Within PBE+D3, the (110) surface of ZnTe (space group F-43m) (13.1 Å film) is found to have a valence band maximum below the vacuum level of 5.15 eV. Experimentally, it has an ionisation energy of 5.76 eV ((110) face).
Within DFT (PBEsol), cadmium zinc tin oxide (CdZnSnO₄) (space group Pmma, orthorhombic) (remark: doubtful) is found to have a calculated energy band gap of 0.48 eV.